Simulation summary

Task: estimate the MACE-MPA-0 (machine-learned potential) result for HfRu₄V₃ in P4/mmm.
Answer: volume 14.5 Å³ per atom

Task: estimate the r2SCAN+D4 result for ClHOTh in R3̄m.
Answer: hole mass (harmonic mean over directions) 0.973 m_e

Q: What does DFT (PBEsol) give for GaIn₂Na₃O₆ in P3̄1m ([0001] axis strained uniaxially by -2%)?
A: The volume is 11.8 Å³ per atom.

Task: estimate the DFT (PBEsol) result for L12 Fe₃Ga (shear strain of +4.5% between the [001] and [110] directions).
Answer: theoretical band gap 0.00 eV

Q: What does MEAM (force field) give for Co₃Mn₄Ni in P4/mmm?
A: The elastic constant C11 is 148.9 GPa, the elastic constant C12 is 197.3 GPa, the elastic constant C13 is 165.2 GPa, the elastic constant C33 is 194.7 GPa and the elastic constant C44 is 91.39 GPa.

Q: What does DFT (r2SCAN) give for AcNaSe₂Sr₂Te₂ in P2/m?
A: The highest zone-centre vibration of the computed cell is 174.5 cm⁻¹ and the energy of mixing from NaSr2AcTe4 and NaSr2AcSe4 in the P2/m structure is 10.02 meV/atom.

Q: What does DFT (PBEsol) give for CaMg2Sb2 in P-3m1?
A: The volume is 27.9 Å³ per atom.
As measured, it has a volume of 28.51 Å³/atom (diffraction).

Task: estimate the hybrid DFT (HSE06) result for InRb₂S₄Sc in P2/m.
Answer: theoretical smallest direct gap 2.702 eV

Q: What does DFT (LDA) give for 4Hb-S₂Ta (-0.75% isotropic strain within the (112̄0) plane)?
A: The density of states within about 0.4 eV of the Fermi level is 0.525 states/eV per atom.

Task: estimate the DFT (PBEsol) result for CuTa₂ in P2₁/m.
Answer: volume 15.6 Å³ per atom

Task: estimate the DFT (PBEsol) result for LaZr₃ in P6̄m2.
Answer: volume 24.6 Å³ per atom

Task: estimate the vdW-DF-cx result for AgCuHf₄ in P4/mmm.
Answer: volume 19.0 Å³ per atom